Simulation summary

Within r²SCAN, substitutional carbon on the germanium site (C_Ge) (site 1 of 6) in SnSi5Ge6 [Pm] (substitution level 1/12) is found to have an a-axis lattice constant of 6.807 Å, a cell parameter along the b axis of 3.904 Å, a lattice constant c of 9.601 Å, a doped-site bond distance d_avg, averaged over the 4 nearest neighbours of 2.063 Å and a relative change in volume per atom of -5.121 %.
Within r²SCAN, Pb substituting for Ga (site 2 of 2) in In3Ga2AlP6 [Cm] (1 in 6) is found to have an a-axis lattice constant of 13.41 Å, a cell parameter along the b axis of 4.059 Å, a lattice constant c of 11.46 Å, a doped-site bond distance d_avg, averaged over the 4 nearest neighbours of 2.707 Å and a relative change in volume per atom of 2.606 %.
Within GGA-PBEsol, substitutional manganese on the gallium site (Mn_Ga) (site 1 of 4) in InGa2N3 [P3m1] (substitution level 1/12) is found to have an a-axis lattice constant of 3.304 Å, a lattice constant c of 16.14 Å, a doped-site bond distance d_avg, averaged over the 4 nearest neighbours of 1.978 Å and a relative change in volume per atom of 0.185 %.
ordered CdS0.75Se0.25 [Pmm2] was studied in r²SCAN, where its a-axis lattice constant equals 4.201 Å, its cell parameter along the b axis equals 8.406 Å and its lattice constant c equals 5.937 Å.
Bi substituting for W (site 2 of 2) in TaW2MoSe8 [P3m1] (25% Bi) was studied in PBE+D3(BJ), where its a-axis lattice constant equals 3.347 Å, its lattice constant c equals 25.85 Å, its doped-site bond distance d_avg, averaged over the 6 nearest neighbours equals 2.922 Å and its relative change in volume per atom equals 3.501 %.
Within r²SCAN, P substituting for Se in Sn3PtS7Se [R3m] (1 in 4) is found to have an a-axis lattice constant of 7.454 Å, a lattice constant c of 17.59 Å, a doped-site bond distance d_avg, averaged over the 3 nearest neighbours of 2.589 Å and a relative change in volume per atom of 0.184 %.
ordered Ta0.25Nb0.75O2 [Cmmm] was studied in GGA-PBEsol, where its a-axis lattice constant equals 6.948 Å, its cell parameter along the b axis equals 6.962 Å, its lattice constant c equals 5.787 Å, its mass density equals 6.973 g cm⁻³, its nearest-neighbor distance averaged over all atoms equals 2.009 Å and its closest atom–atom distance equals 1.992 Å.
Within GGA-PBE, P substituting for C in Hf4C3N [Pm-3m] (1 in 12) is found to have an a-axis lattice constant of 4.661 Å, a doped-site bond distance d_avg, averaged over the 6 nearest neighbours of 2.452 Å and a relative change in volume per atom of 2.731 %.
Substitutional lithium on the magnesium site (Li_Mg) (site 2 of 2) in ordered Mg0.4Cd0.6Te [Cm] (substitution level 1/6) was studied in r²SCAN, where its a-axis lattice constant equals 7.980 Å, its cell parameter along the b axis equals 4.611 Å, its lattice constant c equals 18.91 Å, its doped-site bond distance d_avg, averaged over the 4 nearest neighbours equals 2.756 Å and its relative change in volume per atom equals -0.789 %.
Within GGA-PBE, Zr2NbMoC4 [C2/m] is found to have an a-axis lattice constant of 10.73 Å, a cell parameter along the b axis of 3.212 Å and a lattice constant c of 5.565 Å.
C-type lutetium disilicate was studied in GGA-PBEsol, where its a-axis lattice constant equals 6.736 Å, its cell parameter along the b axis equals 8.820 Å, its lattice constant c equals 4.734 Å, its mass density equals 6.256 g cm⁻³, its nearest-neighbor distance averaged over all atoms equals 1.736 Å and its conventional unit cell angle β equals 102.1 deg. Measurements on Lu2Si2O7 (C2/m) find a = 6.762, b = 8.835, c = 4.711 Å (293 K, X-ray diffraction, on the paper's own axes) and a density of 6.23 g/cm³ (thortveitite type, monoclinic).
Within PBE+D3(BJ), W2SnS6 [P3m1] is found to have an a-axis lattice constant of 3.293 Å and a lattice constant c of 18.00 Å.
Y2Sc2InN5 [I4/mmm] was studied in GGA-PBE, where its a-axis lattice constant equals 3.346 Å, its lattice constant c equals 23.62 Å, its mass density equals 5.684 g cm⁻³, its nearest-neighbor distance averaged over all atoms equals 2.272 Å and its closest atom–atom distance equals 2.164 Å.
HfZr2N3 [I4/mmm] was studied in GGA-PBE, where its a-axis lattice constant equals 3.237 Å, its lattice constant c equals 13.74 Å, its mass density equals 9.298 g cm⁻³, its nearest-neighbor distance averaged over all atoms equals 2.259 Å and its closest atom–atom distance equals 2.228 Å.
Within PBE+D3(BJ), Fe2PBr [P4mm] is found to have an a-axis lattice constant of 3.497 Å, a lattice constant c of 5.740 Å, a mass density of 5.267 g cm⁻³, a nearest-neighbor distance averaged over all atoms of 2.346 Å and an average interlayer spacing of 5.740 Å.
Within GGA-PBE, substitutional arsenic on the silicon site (As_Si) in Pt3PdSi2 [C222] (12.5% As substitution) is found to have an a-axis lattice constant of 5.612 Å, a cell parameter along the b axis of 6.094 Å, a lattice constant c of 5.609 Å, a doped-site bond distance d_avg, averaged over the 8 nearest neighbours of 2.558 Å and a relative change in volume per atom of 1.431 %.
SrMgSe2 [R-3m] ((0001) biaxial strain ε = -1.5% (a {111} plane of the underlying cubic structure)) was studied in GGA-PBEsol, where its a-axis lattice constant equals 4.063 Å and its lattice constant c equals 20.39 Å.
Within GGA-PBE, NbMoN2 [P3m1] is found to have an a-axis lattice constant of 2.901 Å and a lattice constant c of 11.52 Å.
GeSiN2O [Cm] was studied in GGA-PBE, where its a-axis lattice constant equals 10.29 Å, its cell parameter along the b axis equals 3.015 Å, its lattice constant c equals 4.822 Å, its mass density equals 3.616 g cm⁻³, its nearest-neighbor distance averaged over all atoms equals 1.721 Å and its conventional unit cell angle β equals 117.3 deg.
Within r²SCAN, substitutional lead on the sodium site (Pb_Na) in elpasolite (dipotassium sodium aluminum hexafluoride) (substitution level 1/4) is found to have an a-axis lattice constant of 8.323 Å, a doped-site bond distance d_avg, averaged over the 6 nearest neighbours of 2.417 Å and a relative change in volume per atom of 9.682 %.
Within GGA-PBE, RuCo3GeSi3 [R3] is found to have an a-axis lattice constant of 6.422 Å and a lattice constant c of 8.023 Å.
Within GGA-PBEsol, substitutional cobalt on the aluminum site (Co_Al) in tetragonal γ-lithium aluminium oxide (substitution level 1/8) is found to have an a-axis lattice constant of 5.198 Å, a lattice constant c of 6.253 Å, a doped-site bond distance d_avg, averaged over the 4 nearest neighbours of 1.853 Å and a relative change in volume per atom of 0.969 %.
Within GGA-PBEsol, substitutional manganese on the nickel site (Mn_Ni) in Mo6RuNi [Pm-3] (substitution level 1/4) is found to have an a-axis lattice constant of 4.885 Å, a doped-site bond distance d_avg, averaged over the 12 nearest neighbours of 2.731 Å and a relative change in volume per atom of 0.208 %.
Substitutional silicon on the arsenic site (Si_As) (site 4 of 4) in Ga5BAs6 [Pmm2] (substitution level 1/12) was studied in GGA-PBEsol, where its a-axis lattice constant equals 3.871 Å, its cell parameter along the b axis equals 11.78 Å, its lattice constant c equals 5.571 Å, its doped-site bond distance d_avg, averaged over the 4 nearest neighbours equals 2.386 Å and its relative change in volume per atom equals -0.373 %.